Simulation summary

With PET-OMat-S (machine-learned potential), we obtain for tetragonal Cs2HAuI6 (space group I4/mmm) (remark: without LO-TO splitting) a highest-frequency Γ mode without LO–TO splitting of 583 cm^-1.
With PBEsol, we obtain for tetragonal RbAgC2 (space group P42/mmc) (remark: without LO-TO splitting) a highest-frequency Γ mode without LO–TO splitting of 1994 cm^-1. Measurements on RbAgC2 (P4/mmm) find a highest zone-centre phonon of 1961 cm⁻¹ (powder, Raman).